How well do first-principles methods describe MgSiO3 (Pbcn)?

### Formation energy
| source | value | notes |
|---|---|---|
| DFT (LDA) | -3.203 eV/atom | calculated |
| r2SCAN0 | -3.124 eV/atom | calculated |
| SevenNet-0 (machine-learned potential) | -2.843 eV/atom | calculated |
| SCAN | -3.096 eV/atom | calculated |
| the RPA on formation and cohesion (on r2SCAN's orbitals) | -3.13 eV/atom | calculated |
| DFT (r2SCAN) | -3.063 eV/atom | calculated |
| DFT-PBE | -2.826 eV/atom | calculated |
| MACE-MPA-0 (machine-learned potential) | -2.971 eV/atom | calculated |
| hybrid DFT (HSE06) | -2.926 eV/atom | calculated |
| experiment | -3087.9 kJ/mol for Mg2Si2O6, or -3.2004 eV/atom | formation enthalpy, protoenstatite, 298 K |
| experiment | -3086.2 kJ/mol for Mg2Si2O6, or -3.1986 eV/atom | formation enthalpy, protoenstatite, 298 K |
| experiment | -1544 kJ/mol, or -3.2011 eV/atom | formation enthalpy, Pbcn, 298 K |

### Volume
| source | value | notes |
|---|---|---|
| hybrid DFT (HSE06) | 10.81 Å³/atom | calculated |
| MACE-MPA-0 (machine-learned potential) | 11.17 Å³/atom | calculated |
| DFT-PBE | 11.13 Å³/atom | calculated |
| SevenNet-0 (machine-learned potential) | 11.15 Å³/atom | calculated |
| r2SCAN0 | 10.57 Å³/atom | calculated |
| SCAN | 10.62 Å³/atom | calculated |
| DFT (LDA) | 10.48 Å³/atom | calculated |
| DFT (r2SCAN) | 10.75 Å³/atom | calculated |
| PET-OMAD-S+D3(BJ) (machine-learned potential) | 10.6 Å³/atom | calculated |
| rigid-ion Morse (force field) | 11.03 Å³/atom | calculated |
| experiment | 10.76 Å³/atom | 298 K, diffraction |
| experiment | 11.19 Å³/atom | diffraction |
| experiment | 10.75 Å³/atom | diffraction |

### Shear modulus
| source | value | notes |
|---|---|---|
| DFT (r2SCAN) | 70 GPa | calculated |
| experiment | 63 GPa | protoenstatite, 298 K, isotropic average |

### Bulk modulus
| source | value | notes |
|---|---|---|
| DFT (r2SCAN) | 116 GPa | calculated |
| experiment | 112 GPa | protoenstatite |

### Density
| source | value | notes |
|---|---|---|
| SCAN | 3.14 g/cm³ | calculated |
| r2SCAN0 | 3.15 g/cm³ | calculated |
| DFT (r2SCAN) | 3.1 g/cm³ | calculated |
| hybrid DFT (HSE06) | 3.08 g/cm³ | calculated |
| DFT (LDA) | 3.181 g/cm³ | calculated |
| experiment | 3.1 g/cm³ | protoenstatite, 293 K |
| experiment | 3.101 g/cm³ | protoenstatite, 298 K, X-ray diffraction |